Formula & Symmetry & Functional & Predicted Stokes shift ΔS for Eu²⁺ [eV] & Estimated Eu²⁺ emission bandwidth at 300 K [meV] \\
\hline
KBa2Br5 & P21/c & an estimate of Eu²⁺'s light (r²SCAN+U ΔSCF and a learned potential's force constants) & 0.15 & 149 \\